AgInNF (P3m1, trigonal) by optB88-vdW → calculated band gap 0.0 eV
MgGa$_{2}$N$_{2}$F$_{2}$ (F$\bar{4}$3m, cubic), with the lattice vectors of MgAl$_{2}$N$_{2}$F$_{2}$ by r2SCAN meta-GGA → calculated band gap 0.8 eV
Cd$_{2}$ZnCl$_{6}$ (P$\bar{3}$m1, trigonal), [11$\bar{2}$0] axis strained uniaxially by +4.5% by PBE0@PBE → calculated band gap 5.7 eV
Pb$_{2}$AsVO$_{6}$ (Amm2, orthorhombic), with the lattice vectors of Pb$_{2}$SbVO$_{6}$ by HSEsol → calculated band gap 0.0 eV
VW$_{4}$Si$_{10}$ (I4/mmm, tetragonal), P = 4 GPa by TPSS → calculated band gap 0.0 eV
Mn$_{2}$CoO$_{3}$ (P$\bar{3}$m1, trigonal) by RPBE → calculated band gap 0.0 eV
ordered GeS$_{0.5}$Se$_{0.5}$ (Pmm2, orthorhombic) by DFT (PBE) (remark: doubtful: the gap is so narrow that the bands may be crossed or inverted) → calculated band gap 0.0 eV [experiment: GeS0.5Se0.5 (alloy, Pnma): band gap = 1.38 eV (polarised absorption and photoreflectance)]
LiAg$_{2}$Sn (P4/mmm, tetragonal) by r2SCAN meta-GGA → calculated band gap 0.0 eV
WMoSe$_{3}$Te (P3m1, trigonal), under biaxial strain of -2.4% in the (0001) plane by HSE06@PBE → calculated band gap 1.1 eV
ordered In$_{0.5}$Ga$_{1.5}$O$_{3}$ (R3, rhombohedral), under biaxial strain of +1.5% in the (0001) plane by HSE06@PBE → calculated band gap 3.8 eV [experiment: In0.5Ga1.5O3 (alloy): band gap = 4.55 eV (film)]
B2 cesium chloride, under biaxial strain of -0.75% in the (110) plane by HSE06@PBE → calculated band gap 6.3 eV [experiment: unstrained CsCl (Pm-3m): band gap = 8.0 eV]
NaCl-type protactinium monocarbide by WC → calculated band gap 0.0 eV
ordered MoS$_{0.5}$Se$_{1.5}$, sheet, +1.6% uniaxial strain along the shortest lattice vector by HSE06@PBE → calculated band gap 2.1 eV
CdCl2-type nickel chloride (R$\bar{3}$m, rhombohedral) by HSE06 hybrid DFT → calculated band gap 4.1 eV [experiment: band gap = 4.7 eV]
ε-FeSi-type nickel monosilicide, uniaxial ε_[110] = +3%, ε$_{⊥}$ = 0 by AM05 → calculated band gap 0.0 eV [experiment: unstrained NiSi (Pnma): band gap = 0 eV (metallic, no gap)]
titanium dioxide (P3$_{2}$21, trigonal) by DFT (PBEsol) → calculated band gap 3.4 eV [experiment: TiO2 (phase not stated): band gap = 3.2 eV (pure)]
B$_{2}$NAs (P$\bar{4}$m2, tetragonal) by DFT (PBEsol) → calculated band gap 0.0 eV
Li2P3 (C2/m) by HSE06@PBE → calculated band gap 1.5 eV
Sn3GeO8 (Cmmm), +2% uniaxial strain along [010] by HSE06@PBE → calculated band gap 2.6 eV
CdSnTe2 (Cmmm), +1.5% shear strain between [010] and [001] by DFT-LDA → calculated band gap 0.0 eV
KAgO (I4/mmm, tetragonal) by HSE06@PBE → calculated band gap 3.0 eV
Cu$_{2}$In$_{3}$ (C2/m, monoclinic), P = 2.5 GPa by PBEsol+D3(BJ) → calculated band gap 0.0 eV
MnSb$_{2}$Se$_{2}$Te$_{2}$, sheet by vdW-DF2 → calculated band gap 0.4 eV
RuCoNiSi$_{6}$ (P3m1, trigonal), under biaxial strain of -1.5% in the (0001) plane by DFT-LDA → calculated band gap 0.0 eV